{"formula": "Pb2SeTe", "sg": "P4/nmm", "case": "(101) surface, 8.4 Å film", "xc": "hybrid DFT (HSE06)", "computed minimum direct band gap [eV]": 1.173, "expt.": "bulk PbSe0.5Te0.5 (alloy, Fm-3m): band gap 0.3 eV (300 K, optical gap)"}